Calculated properties

Task: estimate the PET-OMat-S (machine-learned potential) result for ZrMnCoGe (F-43m, cubic) (remark: without LO-TO splitting).
Answer: highest-frequency Γ mode without LO–TO splitting 243 cm-1

Q: What does TASK give for CuIr$_3$ (Cmmm, orthorhombic)?
A: The electronic density of states near the Fermi level (within about 0.2 eV) is 1.350 states/eV per atom and the average Fermi velocity is 3.623 10⁵ m/s.

Task: estimate the GGA-PBEsol result for AlAs (P4$_2$/mnm, tetragonal).
Answer: volume 24.0 A^3/atom
Measurements on AlAs (F-43m) find a volume of 22.67 Å³/atom (diffraction).

Q: What does r2SCAN+D4 give for ZnO2 (Pa-3) (+1% biaxial strain in the (110) plane)?
A: The theoretical lowest direct band-gap energy E$_{dir}$ is 2.991 eV.

Q: What does GGA-PBEsol give for ScNbSn (P4/nmm, tetragonal)?
A: The volume is 21.0 A^3/atom.

Task: estimate the GGA-PBEsol result for Rb$_2$CaBr$_2$I$_2$ (I4/mmm, tetragonal).
Answer: mean electronic dielectric constant ε$_∞$ 3.096, static refractive index n(0) averaged over directions 1.760 and birefringence (n$_e$ − n$_o$) 0.027

Task: estimate the r2SCAN+D3(BJ)-ATM result for Ba$_3$AlO$_4$F (I4/mcm, tetragonal).
Answer: heat of formation -3.31 eV per atom

Q: What does GGA-PBEsol give for Pt$_5$Zn$_3$ (R-3m, rhombohedral)?
A: The electronic density of states near the Fermi level (within about 0.2 eV) is 0.421 states/eV per atom, the isotropic shear modulus μ (Hill approximation) is 85.96 GPa, the Young's modulus (Voigt–Reuss–Hill average) is 228.8 GPa, the C$_{11}$ is 360.6 GPa, the C$_{12}$ is 160.4 GPa and the C$_{13}$ is 154.4 GPa.